Computed values

Task: estimate the PW91 result for the cubic scandium(III) nitride(0 0 1) surface (11.3-Å-thick slab).
Answer: electron affinity (EA) 3.3 eV

Q: What does DFT-HSE06 give for a slab model of the (11-20) surface of In2SbBi (parent-cubic {110} orientation, thickness of about 7 Å, with replacement of the outermost bismuth by arsenic)?
A: The theoretical Eg (direct) is 0.890 eV.

Q: What does DFT-PBEsol give for Se substituting for Sb in In4SbAs3 (P-43m) (1 in 4)?
A: The a-axis lattice constant is 6.181 Å, the average bond length at the dopant site (4 nearest neighbors) is 2.735 Å and the volume change per atom is -0.149 %.

Task: estimate the PBE+D3(BJ) result for a sheet of beta-GaSe (P63/mmc) (1 layer).
Answer: electron affinity (EA) 3.8 eV
Experiment gives GaSe (phase not stated) an electron affinity of 3.35 eV.

Q: What does DFT-PBEsol give for a 2D form of ordered TaTe0.5S1.5 (remark: doubtful)?
A: The mean density of states in a window of roughly ±0.4 eV centred on EF is 0.624 states/eV per atom.

Q: What does DFT (LDA) give for a slab model of the (11-20) surface of tantalum diboride (TaB2) (thickness ≈ 9 Å)?
A: The mean density of states in a window of roughly ±0.2 eV centred on EF is 0.283 states/eV per atom.

Task: estimate the DFT-r2SCAN result for fluorite-type nickel disilicide.
Answer: mean density of states in a window of roughly ±0.2 eV centred on EF 0.276 states/eV per atom and mean Fermi velocity ⟨vF⟩ 6.963 10⁵ m/s

Task: estimate the optB88-vdW result for the M-yttrium orthoniobate(1 1 0) surface (14.4-Å-thick slab).
Answer: electron affinity (EA) 2.1 eV

Q: What does DFT-PBE give for the (001) surface of ZrS2 (P21/c) (9.3 Å film)?
A: The ionization potential (IP) is 5.4 eV.
When ZrS2 (P-3m1) is measured, the ionisation energy is 6.9 eV (single crystal, (001) face, photoemission threshold).

Task: estimate the MACE-MPA-0 (machine-learned potential) result for tetragonal HfSnSiGeO8 (I-4m2).
Answer: G_Hill 75.65 GPa, VRH Young's modulus 201.3 GPa, C11 349.1 GPa, C12 75.02 GPa, C13 137.4 GPa and C33 402.6 GPa

Task: estimate the DFT (LDA) result for a 2D form of alpha-plumbous oxide (P4/nmm) (N = 3 layers).
Answer: electron affinity (EA) 3.2 eV

Q: What does revPBE give for Pb substituting for As in RuSbAs (Pmn21) (under -1% of biaxial strain in the (010) plane (on the ordered crystal's own axes), 1 in 8) (remark: doubtful: it includes the strain energy of another functional's geometry)?
A: The substitutional energy is 1.8 eV.

Q: What does HSE06@PBE give for the fluorite-type strontium dichloride(1 1 0) surface (Fm-3m) (17.1-Å-thick slab)?
A: The theoretical VBM–CBM gap is 5.9 eV.
Measurements on bulk SrCl2 (Fm-3m) find a band gap of 7.5 eV (Cl K and L2).

Q: What does DFT-PBE give for the monoclinic Hg2P3Cl(0 0 1) surface (C2/c) (11.2-Å-thick slab)?
A: The theoretical VBM–CBM gap is 0.3 eV.

Task: estimate the PBE0@PBE result for the tetragonal hafnium dioxide(1 0 0) surface (9.0-Å-thick slab).
Answer: ionization potential (IP) 6.6 eV

Task: estimate the rev-vdW-DF2 result for trigonal SnPtSe4 (P-3m1).
Answer: mean density of states in a window of roughly ±0.4 eV centred on EF 0.217 states/eV per atom